DFT results

Crystal  Symmetry  System  Method  Calculated bandgap [eV]  lab value
copper scandium oxide (CuScO₂)  R3̄m  on the lattice of NaScO2  GGA-PBEsol  0.47  unstrained CuScO2 (3-layer polytype, R-3m): optical gap = 3.88 eV (powder, UV-vis absorption spectra)
tetragonal CsO2  I4/mmm  +3% biaxial strain in the (110) plane, other dimensions held  GGA-PBEsol  0.00  -
NaI  Fm-3m  -  GW (G0W0@PBE)  5.55  band gap = 5.9 eV (300 K, Tl-activated scintillator)
w-BN  P63mc  -  HSE  6.69  BN (phase not stated): band gap = 6.4 eV (300 K, indirect)
cuprite dicopper oxide  -  +1.5% uniaxial strain along [001], other dimensions held  GW (G0W0@PBEsol)  1.31  unstrained Cu2O (cuprite, Pn-3m): band gap = 2.17 eV (single crystal, 1.2 K, optical absorption)
sodium azide (NaN₃)  R3̄m  started as R-3m  HSEsol  5.27  -
aurous sulfide (Au₂S)  Pn3̄m  -  GW (G0W0@LDA)  2.79  -
Zn2SeTe  P-4m2  -1.2% biaxial strain in the (001) plane  PBE0@PBE  2.59  unstrained ZnSe0.5Te0.5 (alloy, F-43m): band gap = 2.3 eV
2H-SnS2  P-3m1  at 1.5 GPa  r²SCAN+D3(BJ)  1.61  SnS2 (CdI2 type, P-3m1) at ambient pressure: band gap = 2.22 eV (single crystal, 300 K, indirect, allowed transitions, optical absorption)
FeSi-type ruthenium monosilicide  P2₁3  -  r²SCAN  0.29  band gap = 0.31 eV (activated resistivity)
Al2AsP  P-4m2  -  GW (G0W0@PBE)  1.83  -
LuTlSe2  R-3m  -  r²SCAN  1.31  -
potassium calcium trifluoride (KCaF₃)  Pm3̄m  -  GW (G0W0@PBE)  9.93  KCaF3 (Pnma): band gap = 10.86 eV
villiaumite (sodium fluoride)  -  -  DFT-LDA  6.72  band gap = 11.6 eV (NaCl structure)
B3 beryllium sulphide  -  at 9 GPa  HSE  3.85  BeS (F-43m) at ambient pressure: band gap = 5.5 eV
ordered Mg₀.₅Cd₀.₅Se  P3m1  -  GGA-PBEsol  1.20  -
barium monoxide (BaO)  P6₃/mmc  -  HSE06@PBE  3.58  BaO (Fm-3m): band gap = 4.2 eV (single crystal)
Hf2NbCN2  P3m1  on the lattice of Hf2ZrCN2  vdW-DF-cx  0.00  -
ceria (cerium(IV) oxide)  Fm3̄m  at 2 GPa  HSE  3.64  CeO2 (Fm-3m) at ambient pressure: band gap = 3.2 eV (bulk)
As₂Cd₂Sr  P3̄m1  -  GW (G0W0@PBE)  0.73  -
barium fluorogermanate (BaGeF₆)  R3̄m  -  DFT-LDA  5.77  -
rock salt barium monoselenide  -  -2% biaxial strain in the (001) plane  HSE06@PBE  2.62  unstrained BaSe (Fm-3m): band gap = 3.6 eV
Ca₃Cl₃P perovskite  -  +3% biaxial strain in the (001) plane  GW (G0W0@PBEsol)  3.52  -
GaHSnSr  P3m1  -  r²SCAN  0.75  -
stannic chloride (SnCl₄)  I4/mmm  -  PBE+D3(BJ)  1.11  -
NbWMoNi  F-43m  -  GGA-PBEsol  0.00  -
CNNaSe  R3m  -  PBE0  4.89  -
ordered Mg₀.₅Zn₀.₅O  P4/mmm  +1.2% biaxial strain in the (001) plane  MS2  1.53  Mg0.5Zn0.5O (alloy, P63mc): band gap = 4.5 eV (film)
rock salt potassium fluoride  -  -  r²SCAN  7.00  band gap = 11.0 eV (rock-salt, approximate)
cubic perovskite caesium calcium chloride  Pm3̄m  -  r²SCAN+rVV10  6.15  -
ordered In₀.₅Sc₀.₅N  P3m1  on the lattice of InAlN2  HSE  2.99  -
niobium metal (Nb)  -  at 15 GPa  GGA-PBEsol  0.00  Nb (Im-3m) at ambient pressure: band gap = 0 eV (a metal, no gap)